Simulation summary

Calculations on a neutral missing S atom (site 2 of 3) in Ga$_4$SeS$_3$ (P3m1, #156) (32 atoms per supercell) with PBE0@PBE yield a theoretical widest gap near the Fermi level of 1.562 eV and a theoretical gap between filled and empty levels of 1.562 eV.
Calculations on W$_2$MoSi$_4$Ge$_2$ (C2, #5) with r2SCAN+D3(BJ)-ATM yield an energy of formation of -0.18 eV per atom.
With SCAN, we obtain for a neutral missing Al atom (site 1 of 6) in Al$_6$PAs$_3$Sb$_2$ (Pmm2, #25) (24 atoms per supercell) (remark: doubtful) a net spin moment of the cell of 0.259 μB and a largest spin moment on one atom of 0.029 μB.
With r2SCAN+D3(BJ), we obtain for a neutral W vacancy (next to 5 S and 1 Se) in a sheet of W2MoS5Se (27-atom cell) (remark: doubtful) an electron affinity of 5.56 eV.
Calculations on neutral Si on the C site (site 3 of 3) in SnSi$_4$C$_5$ (I-4m2, #119) (relative to the pure elements, supercell of 50 atoms) with GGA-PBE yield a defect formation energy of 2.87 eV.
With HSE06@PBE, we obtain for Sn2GeSi3N8 (Pm) a theoretical band gap of 2.98 eV.
Calculations on Mg$_3$ZnI$_8$ (P-3m1, #164) with rev-vdW-DF2 yield a density of 4.746 g/cm³, a mean distance to the nearest neighbour of 2.897 Å, a lattice constant a of 8.266 Å, a lattice constant c of 6.821 Å, a mean distance from Mg to its 6 nearest neighbours of 2.922 Å and a mean distance from Zn to its 6 nearest neighbours of 2.879 Å.
With DFT-LDA, we obtain for MnP-type IrSi (Pnma) a density of states within about 0.4 eV of the Fermi level of 0.370 states/eV per atom.
Calculations on MnZrO$_3$ (R3c, #161) with rigid-ion Morse (force field) (remark: not the ground state) yield a shear modulus (Hill average) of 93.09 GPa, a Young's modulus (Hill average) of 237.5 GPa, an elastic constant C11 of 288.1 GPa, an elastic constant C12 of 108.0 GPa, an elastic constant C13 of 132.5 GPa and an elastic constant C33 of 266.7 GPa.
With GGA-PBE, we obtain for a CuAuSn(001) slab (I4/mmm, #139) (6.5 Å thick film) a work function of 4.38 eV.
Calculations on AgI (F-43m) with WC yield an elastic constant C11 of 40.08 GPa, an elastic constant C12 of 35.85 GPa and a highest zone-centre vibration of the computed cell of 134.6 cm⁻¹.
With r²SCAN, we obtain for MgCdZn$_2$O$_4$ (Amm2, #38) (remark: doubtful: it includes the strain energy of another functional's geometry) an energy of formation of -1.76 eV per atom.
Calculations on a Ti atom occupying a Ta lattice site (site 2 of 3) in Ta$_3$WC$_2$ (P3m1, #156) (1-in-12 replacement) with GGA-PBEsol yield a lattice constant a of 3.077 Å, a lattice constant c of 9.667 Å, a mean distance from the doped site to its 3 nearest neighbours of 2.129 Å and a change in volume per atom of -0.550 %.
With HSE, we obtain for a Ge(001) slab (5.8-Å-thick slab passivated with hydrogen) an ionization potential of 5.57 eV.
With GGA-PBE, we obtain for the (100) surface of AgCu2Sn (Pmn21) (8.9 Å film) a work function of 4.43 eV.
Calculations on Li$_3$InGa (R3m, #160) with GGA-PBE yield a lattice constant a of 4.585 Å, a lattice constant c of 14.27 Å, a density of 3.938 g/cm³, a mean distance to the nearest neighbour of 2.764 Å and a shortest distance between two atoms of 2.736 Å.
Calculations on GdPd$_2$P$_2$ (I4/mmm, #139) with r²SCAN (remark: doubtful) yield a density of states within about 0.2 eV of the Fermi level of 0.262 states/eV per atom and a spin polarisation near the Fermi level of -2.35 %.
With r2SCAN+D3(BJ), we obtain for a two-dimensional structure of SnSSe (P6$_3$mc, #186) (4 monolayers) a mean distance to the nearest neighbour of 2.627 Å, a height between the outermost atoms of 21.28 Å and a mean spacing of the layers of 6.081 Å.
With GGA-PBEsol, we obtain for a neutral C vacancy in Ge3C (P3m1) (36-atom cell, Ge-rich) a defect formation energy of -1.00 eV.
With GGA-PBE, we obtain for ε-Ag$_3$Sn (Pmmn, #59) a volume of 19.4 Å³ per atom. Experiment gives it a volume of 18.49 Å³/atom (diffraction).
With RPBE, we obtain for a Mg atom occupying an In lattice site in InAs (dopant: Mg, 25%) (remark: doubtful: a missing or small moment may come from starting with too little spin, or none) a net spin moment of the cell of 0.000 μB and a largest spin moment on one atom of 0.000 μB.
Calculations on orthorhombic PdGe with r²SCAN (remark: doubtful: it includes the strain energy of another functional's geometry) yield an energy of formation of -0.42 eV per atom.
With DFT-LDA, we obtain for a two-dimensional structure of Cu$_2$STe (P4mm, #99) (1-layer) (remark: doubtful) a work function of 6.25 eV.
Calculations on a neutral Li vacancy in body-centered cubic Li (relative to the pure elements, supercell of 54 atoms) with GGA-PBE yield a defect formation energy of 0.56 eV. Experiment gives Li (Im-3m) a vacancy formation energy of 0.48 eV (high end of differing experimental values).
With DFT-LDA, we obtain for a F atom occupying an O lattice site (7-fold site) in Cs$_2$RbTaO$_8$ (I-42m, #121) (1-in-16 replacement) a largest spin moment on one atom of 0.194 μB.
With MACE-MPA-0 (machine-learned potential), we obtain for LaAgOS (P4/nmm) an energy of formation of -2.09 eV per atom.
Calculations on W2S3Te (P3m1) with PBE+D3(BJ) yield a lattice constant a of 3.231 Å and a lattice constant c of 12.51 Å.
Calculations on an antifluorite Mg$_2$Pb(111) slab (12.0 Å thick film) with GGA-PBE yield a surface energy of 0.39 J/m².
With GGA-PBEsol, we obtain for Ti$_2$HfCN$_2$ (I4/mmm, #139) a lattice constant a of 3.099 Å and a lattice constant c of 12.94 Å.
Calculations on a Cd$_2$Mn$_3$Te$_5$(11-20) slab (R3m, #160) (6.8 Å thick film) with GGA-PBEsol (remark: not the ground state) yield a mean distance to the nearest neighbour of 2.677 Å, a distance between the film's outermost nuclei of 4.993 Å and a shortest distance between two atoms of 2.630 Å.
Calculations on Nb2TiMoN4 (P-3m1) with revPBE yield a density of states within about 0.4 eV of the Fermi level of 0.494 states/eV per atom.
Calculations on In (Im-3m, #229) with DFT-LDA yield a density of states within about 0.2 eV of the Fermi level of 0.471 states/eV per atom and a mean Fermi velocity of 14.44 10⁵ m/s.